Simulation summary

TiV2Mn [Immm] was studied in LDA (VWN), where its average DOS within approximately ±0.4 eV of the Fermi level equals 1.049 states/eV per atom.
Within AM05, In3SbSe2 [Fmmm, no. 69] is found to have an average DOS within approximately ±0.4 eV of the Fermi level of 0.339 states/eV per atom.
Within LDA+SOC, Fe2Sb2O7 [C2/m] (remark: not the ground state) is found to have an average DOS within approximately ±0.4 eV of the Fermi level of 0.504 states/eV per atom, a largest atomic spin magnetic moment of 3.646 μB and a magnitude of the largest atomic orbital magnetic moment of 0.063 μB.
cubic spinel MgV2O4 was studied in r²SCAN (remark: not the ground state), where its average DOS within approximately ±0.4 eV of the Fermi level equals 0.513 states/eV per atom, its spin polarisation near the Fermi level equals 99.55 % and its largest atomic spin magnetic moment equals 1.647 μB. Measurements on MgV2O4 (Fd-3m) find an ordered moment of 0.47 μB (for V, the component along c, at a low temperature, by neutron diffraction, on a single crystal).